Task: estimate the r²SCAN+rVV10 result for Co2AgSn4 (R-3m).
Answer: energy of formation 0.04 eV/atom

Q: What does DD-r²SCANH give for InGaY2N4 (R3m) (+2.4% uniaxial strain along [11-20])?
A: The computed band gap is 1.86 eV.

Q: What does LC-ωPBE give for defect stannite ZnGa2Se4 (I-42m) (on the lattice of ZnAl2Se4)?
A: The computed band gap is 6.63 eV.
Experiment gives unstrained ZnGa2Se4 (defective stannite, I-42m) a band gap of 2.44 eV (single crystal, 0 K, temperature-dependent optical absorption).

Q: What does r²SCAN give for cubic Ti2C?
A: The lattice constant a is 8.621 Å, the density is 4.468 g/cm³, the mean distance to the nearest neighbour is 2.102 Å and the shortest distance from Ti to another atom is 2.102 Å.
In experiments on it, a = 8.6 Å (ordered carbon vacancies, 33 at.% C).

Q: What does HSE06 give for Ta2Pd (I4/mmm)?
A: The volume is 16.8 Å³/atom.

Task: estimate the LDA (VWN) result for Ca3Ga2O6 (I4/mmm) (at 6 GPa).
Answer: computed band gap 1.78 eV

Task: estimate the r²SCAN result for SnSi5 (I-4m2) (+3% uniaxial strain along [001]).
Answer: energy relative to the unstrained cell 7.212 meV/atom and uniaxial stress, positive in tension 3.540 GPa

Task: estimate the r²SCAN result for MgSc2Ni (P4/mmm).
Answer: energy of formation -0.28 eV/atom

Q: What does HSE06+BSE give for Li5CuO4 (C2/m) (-1.5% biaxial strain in the (100) plane)?
A: The binding energy of the lowest direct exciton is 2.185 eV.

Q: What does PET-MAD-S 1.6 (machine-learned potential) give for In4PBiSb2 (R3m)?
A: The volume is 33.3 Å³/atom.

Q: What does GGA-PBEsol give for CsKH2S2 (Pm) (+1% biaxial strain in the (100) plane)?
A: The energy relative to the unstrained cell is 0.232 meV/atom and the mean in-plane stress, positive in tension is 0.152 GPa.

Q: What does GGA-PBEsol give for Rh3Mg2In (P-3m1)?
A: The density is 8.614 g/cm³, the mean distance to the nearest neighbour is 2.676 Å, the lattice constant a is 4.415 Å, the lattice constant c is 5.391 Å, the mean distance from In to its 8 nearest neighbours is 2.701 Å and the mean distance from Mg to its 8 nearest neighbours is 2.701 Å.

Q: What does r²SCAN give for La2Pd2GeAs (P-6m2) (at 4 GPa)?
A: The volume is 21.9 Å³/atom.

Task: estimate the GGA-PBEsol result for AlIn4P4Sb (P1).
Answer: bulk modulus 64 GPa

Task: estimate the HSE06+BSE result for PbB2SO2F2 (Cm).
Answer: binding energy of the lowest direct exciton 0.486 eV, energy of the lowest bright exciton 3.645 eV and refractive index at 589 nm with excitons 2.266

Q: What does r²SCAN+D3(BJ) give for CdZn2Te3 (P31m)?
A: The computed band gap is 1.50 eV.

Task: estimate the r²SCAN result for BaAu2GaGe (I-4m2) (-0.75% biaxial strain in the (110) plane).
Answer: density of states within about 0.2 eV of the Fermi level 0.434 states/eV per atom, energy relative to the unstrained cell 0.541 meV/atom and mean in-plane stress, positive in tension -0.494 GPa

Task: estimate the PET-MAD-S 1.6 (machine-learned potential) result for Al4NP2Bi (P-4m2) (remark: without LO-TO splitting).
Answer: top optical phonon 521 cm-1

Task: estimate the PBEsol+SOC result for CaAsH (P21/m) (on the lattice of SrAsH).
Answer: lowest optical phonon at the zone centre (negative if imaginary) 68.69 cm⁻¹

Q: What does GGA-PBEsol give for In2C3N6 (C2/m) (-3% uniaxial strain along [100])?
A: The volume is 11.5 Å³/atom.

Task: estimate the MS2 result for CsCaAs (P4/nmm).
Answer: computed band gap 1.95 eV

Task: estimate the GGA-PBEsol result for CdPtAl5 (P4/mmm).
Answer: energy of formation -0.24 eV/atom

Q: What does LDA give for BaZnCu2 (C2/m)?
A: The volume is 20.4 Å³/atom.

Q: What does PET-OMAD-S (machine-learned potential) give for In4As3Bi (P-43m)?
A: The shear modulus (Hill average) is 19.79 GPa, the Young's modulus (Hill average) is 51.96 GPa, the elastic constant C11 is 63.54 GPa, the elastic constant C12 is 37.52 GPa, the elastic constant C44 is 26.22 GPa and the Poisson's ratio (Hill average) is 0.312.

Task: estimate the GGA-PBEsol result for Cd5STe4 (R3m) (-1.6% uniaxial strain along [1-100]).
Answer: lowest optical phonon at the zone centre (negative if imaginary) 20.34 cm⁻¹

Task: estimate the HSE06+D3 result for ZrS3 (P21/m) (+2% uniaxial strain along [100]).
Answer: lowest optical phonon at the zone centre (negative if imaginary) 76.74 cm⁻¹

Q: What does AM05 give for AlB2N3 (P3m1) (+0.5% uniaxial strain along [11-20])?
A: The computed smallest direct gap is 4.150 eV.

Task: estimate the PBEsol+D3 result for Cs2BaCl4 (I4/mmm) (remark: doubtful).
Answer: hole mass (harmonic mean over directions) 2.646 m_e

Q: What does GGA-PBEsol give for SrYAgS3 (Cmcm) (remark: without LO-TO splitting)?
A: The top optical phonon is 296 cm-1.

Q: What does r²SCAN give for BaNbNO2 (P4mm)?
A: The energy of formation is -2.58 eV/atom.

Task: estimate the HSE06+D3(BJ) result for Sn3SeS5 (R3).
Answer: mean electron mass 0.36 m_e

Q: What does HSE06 give for Sc2InAl3N6 (P-3m1)?
A: The bulk modulus is 238 GPa.